{"formula": "TaTiCN", "sg": "No. 187", "xc": "TPSS", "net magnetic moment μ [Bohr magnetons per atom]": 0.1}
{"formula": "Mn4Pt4BiSb3", "sg": "No. 215", "xc": "HSE06 hybrid DFT", "density of states N(E) averaged over approximately EF ± 0.4 eV [states/eV per atom]": 0.297, "spin polarization near the Fermi level [%]": 25.85, "maximum local spin moment [μB]": 4.435}
{"formula": "ScInN2", "sg": "R-3m", "xc": "PET-OMAD-S (machine-learned potential)", "stiffness matrix element C44 [GPa]": 82.28, "ν (Hill average)": 0.258, "polycrystalline longitudinal sound velocity [km s⁻¹]": 6.919, "aggregate shear-wave velocity VS [km s⁻¹]": 3.951, "elastic-constant Debye temperature TD [K]": 573.5}
{"formula": "RuAl2", "sg": "Fddd", "case": "-1% biaxial strain in the (100) plane", "xc": "HSE06 hybrid DFT", "calculated VBM–CBM gap [eV]": 0.7, "lab value": "unstrained RuAl2 (Fddd): band gap 0.3 eV (polycrystal, 95% dense, Arrhenius fit of resistivity above 500 K)"}
{"formula": "Cs2SiH6", "sg": "No. 225", "xc": "AM05", "remark": "without LO-TO splitting", "highest-frequency Γ mode without LO–TO splitting [cm-1]": 1737}
{"formula": "NbVN2", "sg": "No. 26", "xc": "HSE06 hybrid DFT", "remark": "doubtful: it includes the strain energy of another functional's geometry", "ΔHf [eV atom⁻¹]": -1.2}
{"formula": "Al5AsSb4", "sg": "No. 160", "case": "at a pressure of 1 GPa", "xc": "PET-MAD-S 1.6 (machine-learned potential)", "κl,avg (300 K) [W/m-K]": 29.52, "in-plane (⊥ c) lattice thermal conductivity at 300 K [W/m-K]": 32.04, "directionally averaged lattice thermal conductivity at 300 K without isotope scattering [W/m-K]": 30.03}
{"formula": "FrCs3Br4Cl4", "sg": "Amm2", "xc": "EV93", "me* [m₀]": 1.60}